Formula & Symmetry & expt. & Method & Cell volume per atom [A^3/atom] \\
\hline
h-BN-type MgO & - & MgO (Fm-3m): volume 9.34 Å³/atom (300 K, diffraction) & PET-OMAD-S (machine-learned potential) & 11.1 \\
MgGeO$_{3}$ & C2/m & MgGeO3 (C2/c): volume 10.88 Å³/atom (293 K, diffraction) & MACE-MPA-0 (machine-learned potential) & 10.5 \\
Sb$_{2}$SeSI$_{2}$ & Pmc2$_{1}$ & - & PBE+D3(BJ) & 29.8 \\
CdZnTe2 & Cm & - & MACE-MPA-0+D3(BJ) (machine-learned potential) & 31.7 \\